When Ga4Sc3AlP8 [#42] is calculated with PET-MAD-S 1.6 (machine-learned potential), the atomic volume is 22.4 Å³ per atom.
We ran MACE-MPA-0 (machine-learned potential) on Ru2CuAl [#31] and found that its atomic volume is 13.4 Å³ per atom.
We ran GGA-PBE on AuInSn [#156] and found that its atomic volume is 25.2 Å³ per atom.
In the lab, InSb (F-43m) shows a volume of 33.98 Å³/atom (diffraction). When InSb [#59] is calculated with PET-MAD-S 1.6 (machine-learned potential) (remark: doubtful), the atomic volume is 28.1 Å³ per atom.
As measured, MnZn (Pm-3m) has a volume of 14.47 Å³/atom (diffraction). We ran PET-OMat-S (machine-learned potential) on MnZn [Pm-3m] (remark: not the ground state) and found that its atomic volume is 13.6 Å³ per atom.
We ran SevenNet-0 (machine-learned potential) on La2LuScO6 [#156] and found that its atomic volume is 14.5 Å³ per atom.
We ran r²SCAN+rVV10 on LiNa2AgO2 [#15] and found that its atomic volume is 14.4 Å³ per atom.
Experimentally, NiAs2 (Pnnm) has a volume of 16.29 Å³/atom (diffraction). When NiAs2 [#15] is calculated with GGA-PBEsol, the atomic volume is 17.1 Å³ per atom.
When Li2Ga2Te3Se [#42] is calculated with GGA-PBEsol, the atomic volume is 27.4 Å³ per atom.
We ran LAK on BaPbTi2O6 [Pmm2] and found that its atomic volume is 13.6 Å³ per atom.
We ran GGA-PBEsol on Nb2Cr2CN [#99] and found that its atomic volume is 11.1 Å³ per atom.
As measured, YMnO3 (P63cm) has a volume of 12.49 Å³/atom (diffraction). When orthorhombic YMnO3 is calculated with GGA-PBEsol, the atomic volume is 11.0 Å³ per atom.
When MgZn2SeTe2 [#44] is calculated with GGA-PBEsol, the atomic volume is 27.5 Å³ per atom.
When BaSrZrTiO6 [F-43m] is calculated with r²SCAN, the atomic volume is 13.4 Å³ per atom.
As measured, LuIn3 (Pm-3m) has a volume of 23.59 Å³/atom (diffraction). When LuIn3 [#221] is calculated with DFT-LDA, the atomic volume is 22.3 Å³ per atom.
Experiment gives Sb (R-3m) a volume of 30.21 Å³/atom (299 K, diffraction). We ran MACE-MPA-0 (machine-learned potential) on rhombohedral Sb and found that its atomic volume is 32.4 Å³ per atom.